First-principles data

At the HSE06 level, ThOs4Sb12 [Im-3] shows a theoretical E_gap of 0.75 eV.

According to r2SCAN, CaMgSn3O8 [P63mc, hexagonal] has an atomic volume of 13.3 Å^3/atom.

At the PBEsol, harmonic level, BaPr2Cu2 [Cmmm] (element: Ba) shows a lowest non-acoustic phonon frequency at Γ using the PBEsol functional (negative values denote imaginary modes) of 35 1/cm, an ω_max(Γ) (PBEsol, no NAC) of 171 1/cm, a lowest cell-doubling zone-boundary phonon frequency from PBEsol (imaginary frequencies given as negative) of 20 1/cm, a PBEsol frequency of the most unstable phonon mode (negative, or 0 if no mode is unstable) of 0 1/cm, a maximum lattice vibrational frequency at the PBEsol level of 177 1/cm and a mean vibrational frequency calculated with the PBEsol functional of 92 1/cm.

At the r2SCAN level, Cs2Sn2S3 [I213, cubic] shows a bulk modulus B of 12 GPa.

According to r2SCAN+U, Ti3O5 [C2/m, monoclinic] has a shear modulus G of 85 GPa and a Young modulus of 218 GPa.

According to HSE06, SrCaYInTe4 [P2/m, monoclinic] has a theoretical smallest direct gap of 1.67 eV.

According to r2SCAN+U, Cu2Ta4O11 [C2/c, monoclinic] has a bulk modulus B of 189 GPa.

At the HSE06 level, Ge7P16Se7 [Pm, monoclinic] shows a theoretical smallest direct gap of 0.84 eV.

According to r2SCAN, the (100) surface plane of X1-La2SiO5 has a surface energy σ of 0.93 J/m^2.

At the r2SCAN+rVV10 level, Na3BiSe3 [R3c, rhombohedral] shows a ρ_calc of 4.93 g/cm^3, an energy above the convex hull of competing phases of 21 meV atom⁻¹ and an E_coh of 3.01 eV atom⁻¹.

At the r2SCAN+U level, TlCuO [I41/acd, tetragonal] shows an atomic volume of 18.5 Å^3/atom.

According to ensemble Monte Carlo (on r2SCAN's valleys corrected by HSE06), SrZnOS [P63mc] has an electron ⟨v⟩ over the first 50 nm travelled at F = 100 kV/cm of 1.19 10⁷ cm/s and an electron drift velocity under an applied field of 100 kV/cm of 1.26 10⁷ cm/s.

According to HSE06, LiZnGaGeP2S2 [P-421m, tetragonal] has a theoretical smallest direct gap of 2.68 eV, a ρ_calc of 3.51 g/cm^3 and an energy above the convex hull of competing phases of 29 meV atom⁻¹.

Experiment gives NaMgH3 (Pnma) a formation enthalpy of -145 kJ/mol (from hydrogen's equilibrium pressures). According to r2SCAN, orthorhombic perovskite NaMgH3 has a ΔE_f of -0.30 eV atom⁻¹.

According to r2SCAN, HfTi5GaSbH2 [P4/mmm, tetragonal] has a ΔE_f of -0.44 eV atom⁻¹.

At the r2SCAN level, LaNb4O6 [P4/mmm, tetragonal] shows a bulk modulus B of 217 GPa.